* K2AgVS4 in No. 70, on the r2SCAN+rVV10 structure: DD-RSH-CAM with spin-orbit coupling computed smallest direct gap 3.47 eV
* Ba3Gd2P4S16 in No. 60: HSE06+D3 volume per atom 23.9 A^3/atom [experimental value: volume = 24.87 Å³/atom (293 K, diffraction)]
* ScSI in No. 59: PBE0 computed band gap 3.56 eV
* cubic aluminum nitride in No. 216: revTPSS (remark: without LO-TO splitting) ω_max(Γ) 645 cm-1 [experimental value: AlN (F-43m): highest zone-centre phonon = 646 cm⁻¹ (film, infrared spectroscopic ellipsometry)]
* cotunnite-type barium bromide: DFT (LDA) volume per atom 31.2 A^3/atom [experimental value: volume = 33.90 Å³/atom (diffraction)]
* alpha-thorium dicarbide: DFT (LDA) E_form -0.24 eV/atom [experimental value: formation enthalpy = -117.2 kJ/mol (monoclinic, 298 K)]
* CsCl-type thallous chloride: revPBE (remark: negative for an imaginary frequency, so the structure is unstable in this method) frequency of the q = 0 transverse optical mode -37.3 cm-1 [experimental value: zone-centre TO phonon = 63 cm⁻¹ (infrared reflectivity oscillator fit)]
* spinel iron(II) chromite: r2SCAN+D3 (remark: D3 may have made this false) unit-cell parameter a 8.328 Å [experimental value: a = 8.381 Å (chromite)]
* sodium metaborate in No. 167: vdW-DF2 unit-cell parameter a 12.004 Å, lattice constant c 6.510 Å [experimental value: a = 11.93, c = 6.46 Å]
* olivine magnesium orthosilicate: revPBE+D3 E_form -2.83 eV/atom [experimental value: formation enthalpy = -2174.4 kJ/mol (forsterite, 298 K, assessed for consistency with phase equilibria)]
* CaFe4Sb12 in No. 204: vdW-DF2 unit-cell parameter a 9.579 Å [experimental value: a = 9.156 Å (powder X-ray diffraction)]
* cadmoindite (cadmium indium sulfide), on the r2SCAN structure: PBEsol-1/2 computed band gap 2.60 eV [experimental value: band gap = 2.3 eV (spinel)]
* rock-salt europium(II) selenide: PBE0 rigidity modulus μ of the isotropic aggregate 30.7 GPa, polycrystalline elastic modulus E 74.8 GPa, effective isotropic Poisson ratio 0.217, elastic constant C11 106 GPa, elastic constant C12 12.9 GPa, elastic constant C13 12.9 GPa [experimental value: C11 = 116 GPa (cubic, 77 K), C12 = 12 GPa (cubic, 77 K)]
* Ta4AlC3 in No. 194: PBE0 E_form -0.64 eV/atom
* La3S4 in I-43d: DFT-r2SCAN E_form -2.47 eV/atom [experimental value: formation enthalpy = -401 kcal/mol, or -2.48 eV/atom (298 K)]
* orthorhombic calcium silicon nitride: r2SCAN+rVV10 E_form -1.50 eV/atom
* AlB2-type NbB2 in P6/mmm: PBE0 unit-cell parameter a 3.098 Å, lattice constant c 3.284 Å [experimental value: a = 3.089, c = 3.3 Å (ε, AlB2 type)]
* cyanospinel mercuric potassium cyanide: BEEF-vdW E_form -0.01 eV/atom [experimental value: formation enthalpy = -32.2 kJ/mol]
* Ca3Al2Si3O12 garnet: SCAN rigidity modulus μ of the isotropic aggregate 109 GPa, polycrystalline elastic modulus E 271 GPa, effective isotropic Poisson ratio 0.241, elastic constant C11 332 GPa, elastic constant C12 95.6 GPa, elastic constant C13 95.6 GPa [experimental value: shear modulus = 106 GPa (cubic garnet, ceramic, 300 K, Brillouin spectroscopy), Poisson's ratio = 0.24 (grossular, isotropic mean value for mineral), C11 = 321.7 GPa (grossular, garnet, single crystal, 298 K, 99 mol% grossular), C12 = 91.2 GPa (grossular, garnet, single crystal, 298 K, 99 mol% grossular)]
* magnesium tetraboride in No. 62: HSE06+D3 unit-cell parameter a 5.370 Å, b-axis length 4.335 Å, lattice constant c 7.363 Å [experimental value: a = 5.464, b = 4.428, c = 7.472 Å (diffraction, on the paper's own axes)]
* scandium(III) chloride in No. 148: RPBE volume per atom 34.4 A^3/atom [experimental value: volume = 26.11 Å³/atom (293 K, diffraction)]
* α-potassium hydrogen fluoride in No. 140: revPBE+D3 (remark: the highest of several in any direction) ωLO(q → 0) 1718 cm-1
* eta-AuSn4 in Ccce: r2SCAN+D3 E_form 0.00 eV/atom [experimental value: AuSn4 (η, Aea2): formation enthalpy = -38.7 kJ/mol (273 K)]
* Tl2CdSnSe4 in No. 121, on the r2SCAN+rVV10 structure: r2SCAN0 computed smallest direct gap 2.00 eV [experimental value: band gap = 1.39 eV (optical)]
* CdI2-type tin(IV) selenide: r2SCANh computed band gap 1.49 eV [experimental value: band gap = 1.0 eV (CdI2 type (C6), indirect)]
* boron nitride in No. 216, on the r2SCAN structure: AFQMC (remark: in a supercell of 8 atoms, carried to the infinite crystal by the RPA) volume per atom 5.9 A^3/atom [experimental value: volume = 5.91 Å³/atom (diffraction)]
* Zr3Al in Pm-3m: AM05 volume per atom 20.3 A^3/atom [experimental value: volume = 21.18 Å³/atom (diffraction)]
* magnesite (MgCO3) in R-3c: HSEsol unit-cell parameter a 4.607 Å, lattice constant c 14.846 Å [experimental value: a = 4.633, c = 15.013 Å (magnesite, single crystal, X-ray diffraction)]
* C15 HfV2: vdW-DF2 E_form 0.03 eV/atom
* LuCd4O(BO3)3 in No. 8, on the r2SCAN structure: DD-RSH-CAM with spin-orbit coupling computed smallest direct gap 5.42 eV
* Ba2B10O17 in No. 2, on the r2SCAN structure: G0W0@HSE06 computed smallest direct gap 9.56 eV
* α-strontium: rev-vdW-DF2 speed of sound for longitudinal waves 2.82 km/s, shear wave velocity 1.61 km/s, Debye temperature θD 131 K [experimental value: longitudinal speed of sound = 2780 m/s (α (Cu type, fcc)), transverse speed of sound = 1.45 km/s, Debye temperature = 147 K (0 K, calorimetric)]